According to PET-MAD-S 1.6 (machine-learned potential), cubic BaTiO3 (space group Pm-3m) (-2% biaxial strain in the (111) plane) has a volume of 12.4 Å³ per atom. In experiments on unstrained BaTiO3 (Pm-3m), the volume is 12.86 Å³/atom (diffraction).
At the mBJ level, bixbyite Al2O3 shows a hole mass (harmonic mean over directions) of 4.118 m_e.
According to PBEsol, Ta2O5 (space group Cmmm) (+1.6% biaxial strain in the (001) plane, other dimensions held) (remark: doubtful) has a mean electron effective mass of 0.38 electron masses.
At the HSE06 level, CdSnGe2O4 (space group I4mm) shows a calculated band gap of 0.72 eV.
At the rev-vdW-DF2 level, Ge3Cl8 (space group P21/c) shows a shortest distance from Ge to its first shell of neighbours of 2.275 Å and a longest distance from Ge to its first shell of neighbours of 2.487 Å.
At the HSE03 level, BaPbZr2O6 (space group P4/mmm) shows a calculated smallest direct gap of 4.499 eV.
At the PET-OMAD-S (machine-learned potential) level, Cu2SnS3 (space group Cm) (Imm2 order) shows a volume of 19.5 Å³ per atom. Experimentally, Cu2SnS3 (Cc) has a volume of 20.11 Å³/atom (diffraction).
At the PBEsol level, vacancy-ordered double perovskite K2TiCl6 (space group Fm-3m) (remark: doubtful) shows a mean electron effective mass of 2.07 electron masses.